Computed values

We ran HSE06@PBE on Ge3Si3N8 (space group P-6) (+1.5% biaxial strain parallel to (0001)) and found that its theoretical electronic band gap is 4.40 eV. We ran GLLB-SC on VAsO5 (space group P-1) (+3% biaxial strain in the (001) plane, other dimensions held) (remark: doubtful) and found that its conduction-band effective mass is 5.82 m_e. We ran r2SCAN on SnSiO4 (space group Pnc2) and found that its theoretical electronic band gap is 3.30 eV. We ran PET-OMat-S (machine-learned potential) on calcite-type AlBO3 (space group R-3c) (-3% biaxial strain parallel to (0001)) and found that its average volume per atom is 7.8 Å³/atom. When unstrained AlBO3 (R-3c) is measured, the volume is 7.91 Å³/atom (diffraction). When bayerite H3AlO3 (-2% biaxial strain parallel to (100)) is calculated with PBE0@PBE, the theoretical E_g^dir is 8.428 eV. We ran PET-OMat-S (machine-learned potential) on VWSi (space group I4mm) and found that its wavenumber of the lowest-lying optical phonon at the Brillouin zone centre (negative if imaginary) is 193.6 1/cm. We ran MACE-MPA-0 (machine-learned potential) on δ3-MoN ((0001) in-plane biaxial strain of +2%, no out-of-plane cell relaxation) and found that its E(ε) − E(0) is 16.71 meV per atom and its half-trace of the in-plane stress tensor (compression negative) is 12.82 GPa. We ran PBE on Co3Ni4Cu (space group P4mm) (-1% uniaxial strain along [100]) and found that its net spin moment is 0.92 Bohr magnetons per atom.